We ran HSE06 on Co<sub>2</sub>Mo<sub>3</sub>Rh<sub>2</sub>Ta (Fmm2, orthorhombic) and found that its formation energy is 0.0 eV per atom.

We ran SevenNet-0 (machine-learned potential) on NbO<sub>8</sub>SbSc<sub>2</sub> (Cmmm, orthorhombic) and found that its formation energy is -2.7 eV per atom.

We ran SG4 on PbSe<sub>4</sub>Te<sub>2</sub>Zn<sub>5</sub> (P3m1, trigonal) and found that its formation energy is -0.4 eV per atom.

We ran LDA on Cd<sub>3</sub>Mg<sub>3</sub>Se<sub>4</sub>Te<sub>2</sub> (P3m1, trigonal) and found that its formation energy is -0.8 eV per atom.

We ran PET-OMAD-S (machine-learned potential) on Ge<sub>5</sub>MoSiTi<sub>2</sub> (C2, monoclinic) and found that its formation energy is -0.5 eV per atom.

When Fe<sub>6</sub>P<sub>4</sub>Zr (P-6m2, hexagonal) is calculated with PBEsol, the formation energy is -0.9 eV per atom.

When Pd5PbSb (P4/mmm) is calculated with revTPSS (remark: doubtful: it includes the strain energy of another functional's geometry), the formation energy is -0.4 eV per atom.

We ran mBEEF on La<sub>4</sub>OSc<sub>2</sub> (I4/mmm, tetragonal) and found that its formation energy is -0.6 eV per atom.

We ran r2SCAN on SrSnN2O8 (C2/m) and found that its formation energy is -0.9 eV per atom.

When AlAsB<sub>3</sub>P<sub>3</sub> (Pmm2, orthorhombic) is calculated with HSE06 (remark: doubtful: it includes the strain energy of another functional's geometry), the formation energy is -0.3 eV per atom.

We ran PBEsol on C40 NbSi2 (P6422) and found that its formation energy is -0.7 eV per atom. In the lab, NbSi2 (P6422) shows a formation enthalpy of -138.1 kJ/mol (hexagonal, 298 K).

When CrMnW<sub>2</sub> (Fm-3m, cubic) is calculated with r2SCAN, the formation energy is 0.2 eV per atom.

We ran PBEsol on InLi<sub>8</sub> (I4/mmm, tetragonal) and found that its formation energy is -0.1 eV per atom.

We ran PET-OMat-S (machine-learned potential) on BInN<sub>2</sub> (P3m1, trigonal) and found that its formation energy is 0.1 eV per atom.

When Ag<sub>3</sub>Ti<sub>2</sub> (P4/nmm, tetragonal) is calculated with PBEsol, the formation energy is 0.0 eV per atom.

We ran PBEsol on AlInO<sub>2</sub> (Cm, monoclinic) (remark: doubtful: it relaxed to a cell whose proportions differ from the given one's by over 8%) and found that its formation energy is -2.0 eV per atom.

When Hf<sub>2</sub>S<sub>3</sub>Se<sub>3</sub>Ta (Cm, monoclinic) is calculated with rev-vdW-DF2, the formation energy is -1.3 eV per atom.

When HLiSeZn (R-3m, rhombohedral) is calculated with PBEsol, the formation energy is -0.6 eV per atom.

When Cl<sub>4</sub>InNa<sub>2</sub>Tl (Imma, orthorhombic) is calculated with LDA (remark: doubtful: it includes the strain energy of another functional's geometry), the formation energy is -1.5 eV per atom.

When GaN<sub>2</sub>Sc (P-3m1, trigonal) is calculated with r2SCAN+rVV10, the formation energy is -1.2 eV per atom.

When Ge<sub>4</sub>Ni<sub>4</sub>Zr<sub>3</sub> (Immm, orthorhombic) is calculated with PET-OMat-S (machine-learned potential), the formation energy is -0.7 eV per atom.

When copper antimony disulphide (R3m, rhombohedral) is calculated with PBEsol, the formation energy is 0.0 eV per atom. Experimentally, CuSbS2 (Pnma) has a formation enthalpy of -126.9 kJ/mol (powder, 298 K, EMF with a Cu+ solid electrolyte).

We ran r2SCAN on Cu<sub>4</sub>LiPd<sub>7</sub> (Pmm2, orthorhombic) (remark: doubtful: it includes the strain energy of another functional's geometry) and found that its formation energy is -0.1 eV per atom.

We ran PBEsol on CrO<sub>4</sub>Sc (I4<sub>1</sub>/amd, tetragonal) (initially I41/amd) and found that its formation energy is -2.6 eV per atom.